First-principles data

Within r2SCAN meta-GGA, orthorhombic Zr23RuN12 [Pmm2, no. 25] is found to have a volume per atom of 15.9 Å³/atom.

Within r2SCANh, triclinic Zn8CrTi7N16 [P1, no. 1] is found to have a calculated density of 4.97 g/cm3 and an energy relative to the most stable decomposition products of 21 meV/atom.

Within HSE06 hybrid DFT, rhombohedral lithium niobate [R3c, no. 161] is found to have a magnetic moment per atom of 0.00 μB per atom.

Within r2SCAN meta-GGA, tetragonal CaCu2Zn9 [I4_1/amd, no. 141] is found to have a bulk modulus K of 91 GPa.

double perovskite La2CoIrO6 was studied in HSE06 hybrid DFT (remark: the magnetic order is undecided), where its largest atom-resolved magnetic moment equals 2.62 Bohr magnetons, its magnetization equals 0.37 T and its E(lowest non-FM order) − E(FM) equals 1 meV per magnetic atom.

YCuAs2 [P4/nmm] was studied in r2SCAN meta-GGA, where its volume per atom equals 18.7 Å³/atom. In the lab, YCuAs2 (P4/nmm) shows a volume of 18.67 Å³/atom (293 K, diffraction).

Within r2SCAN meta-GGA, Ba3Cr2MoO9 [P63/mmc] is found to have a calculated density of 6.41 g/cm3, an energy relative to the most stable decomposition products of -50 meV/atom and an atomisation energy per atom of 5.74 eV atom⁻¹.

Within G0W0@r2SCAN, monoclinic Ca2Ge3O8 [C2/m, no. 12] (start: r²SCAN) is found to have a minimum over k of E_c(k) − E_v(k) in r2SCAN-based G0W0 of 6.30 eV and an offset of the smallest direct gap above the band gap in G0W0 starting from r2SCAN of 0.34 eV.